Calculated properties

Task: estimate the DFT-HSE06 result for Ta2Ti2MoP5 [P-6m2].
Answer: net magnetization 0.17 μ_B/atom

Task: estimate the DFT-PBEsol result for D03 Fe3Ge (uniaxial ε_[111] = +2.4%, ε_⊥ = 0).
Answer: net magnetization 1.30 μ_B/atom
When unstrained Fe3Ge (Fm-3m) is measured, the saturation moment per atom is 1.323 μB (saturation magnetisation).

Q: What does WC give for V2Co3 [I4/mmm]?
A: The net magnetization is 0.37 μ_B/atom.

Q: What does PBEsol+SOC give for Br2 Cu1 F2 K2 [C2/m]?
A: The net magnetization is 0.14 μ_B/atom.

Task: estimate the rVV10 result for Mo1 S3 Se1 Ti1 [Cm] (in the unit cell of TiZrS3Se).
Answer: net magnetization 0.33 μ_B/atom

Q: What does LAK give for CaMo2O4 [I41/amd]?
A: The net magnetization is 0.00 μ_B/atom.

Task: estimate the DFT-PBEsol result for InCrO2 [R-3m].
Answer: net magnetization 0.72 μ_B/atom

Q: What does DFT (LDA) give for L21 Co2FeAl (-3% (001) biaxial strain)?
A: The net magnetization is 1.14 μ_B/atom.
In experiments on unstrained Co2FeAl (Fm-3m), the saturation moment per atom is 1.35 μB (polycrystal, 4.2 K, SQUID magnetometry).

Q: What does DFT-r2SCAN give for Ba2 O9 V3 [P21] (-0.5% (001) biaxial strain)?
A: The net magnetization is 0.07 μ_B/atom.

Q: What does DFT-r2SCAN give for Cu3CdZn2O6 [P3m1]?
A: The net magnetization is 0.24 μ_B/atom.

Task: estimate the DFT-r2SCAN result for Cs1 Ni1 O2 Rb1 [Cmcm].
Answer: net magnetization 0.40 μ_B/atom

Q: What does DFT-PBEsol give for Co1 Cr1 Ta2 [Fm-3m]?
A: The net magnetization is 0.26 μ_B/atom.

Task: estimate the DFT-PBEsol result for Au2 Cr1 O2 [P-3m1] (in the unit cell of Ag2CrO2).
Answer: net magnetization 0.54 μ_B/atom

Q: What does DFT-HSE06 give for F6 In1 Ni1 [R-3] (-1.5% [0001] uniaxial strain) (remark: doubtful: the run may have ended in a false, metastable or unconverged electronic or spin state)?
A: The net magnetization is 0.12 μ_B/atom.

Q: What does DFT-r2SCAN give for F4 Fe1 Li1 [Cmmm] (uniaxial ε_[100] = +1.6%, ε_⊥ = 0)?
A: The net magnetization is 0.00 μ_B/atom.

Task: estimate the r²SCAN+rVV10 result for HfIrPtNi [Pmmm] (on the lattice of TiIrPtNi).
Answer: net magnetization 0.15 μ_B/atom